Simulation summary

[EV93] Mn6CoPt [No. 123], Ir on the Co site, 1 in 4: DOS near EF (about ±0.4 eV) = 1.326 states/eV per atom, DOS spin polarization near EF = 10.39 %, total spin moment ms of the cell = 17.18 μB, maximum local spin moment = 2.114 μB
[MACE-MPA-0 (machine-learned potential)] Ca2SnS4 [No. 55], neutral Sn vacancy defect, 28-atom cell, from the pure elements: E_form = 5.68 eV
[HSE06] L12 Fe3Pt, In on the Pt site, 1 in 8 (remark: doubtful: the cells may be in different spin or electronic states, so their differences needn't come from the stated change): DOS near EF (about ±0.4 eV) = 0.398 states/eV per atom, DOS spin polarization near EF = -47.07 %, total spin moment ms of the cell = 76.12 μB, maximum local spin moment = 3.297 μB
[LDA] MnIn2S2Se2 [Cm], Fe substituting for Mn, 1 in 4: DOS near EF (about ±0.4 eV) = 0.264 states/eV per atom, DOS spin polarization near EF = 38.91 %, total spin moment ms of the cell = 0.600 μB, maximum local spin moment = 4.317 μB
[HSE06] MgCdSeTe(11-20) slab [No. 160], 8.8 Å film: ionization potential = 6.16 eV
[HSE06] L10 NiPt (remark: doubtful: the run may have ended in a false, metastable or unconverged electronic or spin state): total spin moment ms of the cell = 24.3 μB, maximum local spin moment = 1.288 μB [experiment: Ni0.5Pt0.5 (alloy, Fm-3m): ordered moment 0.28 μB (for Ni, magnetic diffuse neutron scattering)]
[PBEsol] ZnBi2MnO6 [No. 146], neutral H interstitial, 30-atom cell, from the pure elements: E_form = 0.49 eV
[HSE06] Li4SO [No. 123]: calculated bandgap energy = 3.80 eV